Simulation summary

Measurements on Cr3C2 (Pnma) find a bulk modulus of 292 GPa (powder, synchrotron XRD in a diamond anvil cell to 44.5 GPa). r2SCAN meta-GGA predicts that orthorhombic Cr3C2 (Fddd) has a bulk elastic modulus of 161 GPa.
In the lab, TiO2 (phase not stated) shows a cohesive energy of 6.609 eV per atom (standard enthalpy of atomisation at 298 K). In the lab, TiO2 (rutile, P42/mnm) shows a density of 4.24 g/cm³ (specific gravity). r2SCAN meta-GGA predicts that monoclinic TiO2 (C2/m) has a crystallographic density D_x of 3.46 g cm⁻³, a formation energy with respect to competing phases of 45 meV/atom and an energy of cohesion of 6.74 eV per atom.
r2SCAN meta-GGA gives the (001) surface plane of tetragonal CsRuIrAs2 (I-4m2) a work function φ of 0.81 eV.
r2SCAN meta-GGA predicts that trigonal LaIrBr (P-3m1) has a crystallographic density D_x of 7.58 g cm⁻³, a formation energy with respect to competing phases of -26 meV/atom, an energy of cohesion of 5.63 eV per atom and a DOS(E_F) of 0.23 per eV per atom.
r2SCAN meta-GGA predicts that rhombohedral Hf3Au2C2 (R-3m) has a modulus of rigidity of 98 GPa and a Young modulus of 247 GPa.
r2SCAN meta-GGA gives the (111) surface plane of cubic Mg4Co7P6 (Im-3m) (remark: on (111), next to Co and Mg) a dissociation barrier of adsorbed CO2 (r2SCAN) of 1.08 eV and a r2SCAN transition-state energy for CO2 dissociation of -0.10 eV.
HSE06 hybrid DFT predicts that orthorhombic Hf3AlN (Cmcm) has a calculated bandgap energy of 0.00 eV.
r2SCAN meta-GGA predicts that La3YSe6 (R-3) has a bulk elastic modulus of 52 GPa.
the study of adsorption in HSE06 (starting from r2SCAN+rVV10's structures) gives the (201) surface plane of alpha-SeO2 (slab: large) a DFT-HSE06 adsorption energy of atomic hydrogen of -0.50 eV.
r2SCAN+rVV10 predicts that a neutral V vacancy in Mg3VS4 (R-3m) (V-rich) has an energy of formation of 1.60 eV.
learned potential, on a structure that it relaxed and DFT didn't gives the (001) surface plane of monoclinic Ru3Zn (C2/m) a MLIP adsorption energy of CO at the MLIP-relaxed geometry, without DFT relaxation of -0.08 eV.
r2SCAN meta-GGA predicts that the (101) surface plane of orthorhombic Mo2NiRu (Pmmn) (no spin) has a work function φ of 4.22 eV.
r2SCAN meta-GGA gives HfTaBC (Cmcm) a crystallographic density D_x of 13.25 g cm⁻³, a formation energy with respect to competing phases of 68 meV/atom, an energy of cohesion of 7.95 eV per atom and a DOS(E_F) of 0.18 per eV per atom.
r2SCAN+rVV10, averaged at 300 K gives trigonal TlIn2(BO3)3 (P-3c1) a mean hole effective mass m_h* of 2.16 m_e.
r2SCAN meta-GGA predicts that cubic MnRu3Ga4 (Im-3m) has a volume per atom of 13.6 Å³ per atom.
r2SCAN meta-GGA gives monoclinic ordered Na0.5Li0.5Ba1.5Ca2.5B3N6 (Cm) a formation energy from the elements of -1.28 eV per atom.